Simulation summary

Q: What does rSCAN give for tetragonal Na$_2$HCl (No. 123)?
A: The hole effective mass (harmonic mean over directions) is 1.385 m_0.

Task: estimate the GW (G0W0@LDA) result for tetragonal ordered In$_{0.5}$Al$_{0.5}$P (No. 115) ([100] axis strained uniaxially by -3.6%).
Answer: calculated smallest direct gap 2.205 eV
In experiments on In0.5Al0.5P (zincblende random alloy, F-43m), the smallest direct gap is 2.6 eV (film, low-temperature optical absorption).

Task: estimate the rSCAN result for zinc-blende CdS (F-43m) (at 2 GPa).
Answer: mean atomic volume 24.4 Å³/atom
As measured, CdS (F-43m) at ambient pressure has a volume of 24.81 Å³/atom (diffraction).

Task: estimate the DFT-r2SCAN result for tetragonal Nb$_3$Ti (No. 123) (remark: without LO-TO splitting).
Answer: maximum zone-center phonon frequency (no LO-TO splitting) 230 1/cm

Q: What does DFT-PBEsol give for hexagonal lithium phosphide (No. 194) (under biaxial strain of -1% in the (0001) plane) (remark: doubtful)?
A: The mean atomic volume is 14.1 Å³/atom.
In the lab, unstrained Li3P (P63/mmc) shows a volume of 14.63 Å³/atom (167 K, diffraction).

Task: estimate the DFT-PBEsol result for zincblende zinc telluride.
Answer: hole effective mass (harmonic mean over directions) 0.182 m_0
As measured, it has a hole mass of 0.6 m_e (zincblende).

Q: What does GW (G0W0@LDA) give for B1 calcium sulfide (under biaxial strain of -0.8% in the (111) plane)?
A: The calculated smallest direct gap is 4.939 eV.
Experimentally, unstrained CaS (NaCl type, Fm-3m) has a smallest direct gap of 5.34 eV (single crystal, 2 K, direct gap at X point).

Task: estimate the DFT-PBE result for Au (Fm-3m) (at 4 GPa).
Answer: mean atomic volume 17.8 Å³/atom
As measured, Au (Fm-3m) at ambient pressure has a volume of 16.96 Å³/atom (diffraction).

Task: estimate the DFT-PBEsol result for tetragonal AlIn$_2$N$_3$ (No. 119) ([001] axis strained uniaxially by +2.4%).
Answer: mean atomic volume 13.7 Å³/atom

Q: What does PET-OMAD-S (machine-learned potential) give for tetragonal In$_2$PN (No. 115)?
A: The Hill shear modulus is 39.48 GPa, the E$_{VRH}$ is 103.5 GPa, the highest Γ-point phonon frequency of the simulation cell is 473.0 1/cm, the mixing enthalpy with respect to F$\bar{4}$3m InP and F$\bar{4}$3m InN is 131.9 meV atom⁻¹, the Poisson's ratio ν$_H$ in the Hill approximation is 0.311 and the polycrystalline longitudinal sound velocity is 5.026 km/s.

Task: estimate the DFT-PBEsol result for cubic ordered AlSb$_{0.75}$As$_{0.25}$ (No. 215).
Answer: m$_e$* 0.17 m_0

Task: estimate the DFT-PBEsol result for rhombohedral ordered GaP$_{0.5}$Sb$_{0.5}$ (No. 166).
Answer: ab-plane electron-phonon resistivity at 300 K 21.59 uOhm cm, phonon-limited electrical resistivity ρ$_c$ at 300 K 25.19 uOhm cm, electron-phonon coupling constant λ 1.257 and electronic mean free path at T = 300 K 4.577 nm